With r2SCAN, we obtain for Al7P2As4Sb (R3m) a formation energy of -0.6 eV/atom. Calculations on MgHg4STe4 (#119) with PET-OMat-S (machine-learned potential) yield a softest optical mode frequency at q = 0 (negative if unstable) of 17.07 1/cm. When unstrained BP (F-43m) is measured, the thermal conductivity is 350 W/(m K) (300 K). When unstrained BP (cubic, F-43m) is measured, the thermal conductivity is 500 W/(m K) (298 K). With r2SCAN, we obtain for wurtzite BP (P63mc) (+1% uniaxial strain along [11-20]) a softest optical mode frequency at q = 0 (negative if unstable) of 223.8 1/cm, a direction-averaged lattice contribution to the thermal conductivity at 300 K of 377.3 W/m·K, a κ_L perpendicular to c at 300 K of 396.9 W/m·K, a lattice contribution to the c-axis thermal conductivity at 300 K of 338.2 W/m·K and a direction-averaged lattice contribution to the thermal conductivity at 300 K with every element isotopically pure of 408.1 W/m·K. With PBEsol, we obtain for RbCu3OSe (P3m1) a Debye temperature from elastic wave velocities of 154.7 K. With OFR2, we obtain for TiRh2Al3 (P4/mmm) a volume per atom of 14 Å³/atom. Calculations on HfCoGe2Si2 (#160) with r²SCAN+rVV10 yield a formation energy of -0.3 eV/atom. Calculations on ZrNi2In (#225) (fixed TiNi2In cell) with PBEsol yield a softest optical mode frequency at q = 0 (negative if unstable) of 136.5 1/cm. Calculations on Mg3Zn3S2Se2Te2 (#1) with r2SCAN yield an average bond length from Mg to its 4 closest atoms of 2.601 Å. With HSE06, we obtain for ordered MgSe0.5Te0.5 (#160) a calculated VBM–CBM gap of 2.6 eV. Calculations on Nb3Al5 (#65) with GAM yield a formation energy of -0.3 eV/atom. Calculations on Ni5Al3 (Im-3m) with MACE-MPA-0 (machine-learned potential) yield a softest optical mode frequency at q = 0 (negative if unstable) of -25.57 1/cm. Calculations on In2Al5N4As3 (#8) with MACE-MPA-0 (machine-learned potential) (remark: doubtful: it relaxed to a cell whose proportions differ from the given one's by over 8%) yield a modulus of rigidity (Hill average) of 37.93 GPa, a Young's modulus (Voigt–Reuss–Hill average) of 101.4 GPa, a VRH Poisson's ratio of 0.337, an empirical Vickers hardness estimate of 5.728 GPa, a polycrystalline longitudinal sound velocity of 5.719 km/s and a transverse acoustic velocity v_T in polycrystalline form of 2.839 km/s. With PET-OMAD-S (machine-learned potential), we obtain for Ba2AsCl (#166) a modulus of rigidity (Hill average) of 15.66 GPa, a Young's modulus (Voigt–Reuss–Hill average) of 39.27 GPa, a single-crystal elastic constant C11 of 51.60 GPa, a single-crystal elastic constant C12 of 18.17 GPa, a single-crystal elastic constant C13 of 17.28 GPa and a single-crystal elastic constant C33 of 34.71 GPa. Calculations on MgZr3Pt2AuAl2 (#38) with PET-OMat-S (machine-learned potential) yield a formation energy of -0.8 eV/atom. With PBEsol, we obtain for SrNiMnZn (#160) a calculated VBM–CBM gap of 0.0 eV. With PBEsol, we obtain for ZnLi2SiS4 (#31) a modulus of rigidity (Hill average) of 19.44 GPa, a Young's modulus (Voigt–Reuss–Hill average) of 51.32 GPa, a VRH Poisson's ratio of 0.320, a polycrystalline longitudinal sound velocity of 5.337 km/s and a transverse acoustic velocity v_T in polycrystalline form of 2.747 km/s. Calculations on CuCNTe (#186) with r2SCAN yield a volume per atom of 23 Å³/atom. With PBEsol, we obtain for AlBiO3 (C2/m) (+2% biaxial strain in the (001) plane) an elastic strain energy of 5.098 meV per atom and a ⟨σ_∥⟩ (tension positive) of 3.396 GPa. With PBEsol, we obtain for Sr2Ni3P4 (#115) an electronic density of states near the Fermi level (within about 0.2 eV) of 0.491 states/eV per atom, a modulus of rigidity (Hill average) of 72.22 GPa, a Young's modulus (Voigt–Reuss–Hill average) of 177.5 GPa, a single-crystal elastic constant C11 of 204.5 GPa, a single-crystal elastic constant C12 of 62.09 GPa and a single-crystal elastic constant C13 of 67.10 GPa. With r2SCAN, we obtain for Sn2Si2CGe3 (#38) (at p = 6 GPa) a lattice parameter a of 3.755 Å, a unit-cell edge length b of 7.780 Å, a lattice parameter c of 11.02 Å, a crystallographic density D_x of 5.401 g/cm^3, an average nearest-neighbour interatomic distance of 2.233 Å and a min. Ge–1NN distance of 2.296 Å. Calculations on MgAt2 (P42/nmc) with LDA yield a calculated VBM–CBM gap of 1.7 eV. Calculations on Zr3WO8 (#1) with r2SCAN (remark: doubtful: the cell and its end members may not have kept one structure) yield a mixing energy relative to ZrO2 and WO2 in the P21/c structure of 76.05 meV per atom. Calculations on CoAlGe (#129) with OFR2 yield a formation energy of -0.3 eV/atom. With rMS-RPBEl, we obtain for L21 Fe2MnGa (Fm-3m) (remark: not the ground state) an electronic density of states near the Fermi level (within about 0.2 eV) of 1.391 states/eV per atom, a Fermi-surface average of v_F of 1.717 10⁵ m/s, an electron spin polarization in an energy window around E_F of -26.89 % and a maximum atom-resolved spin moment of 2.109 μB.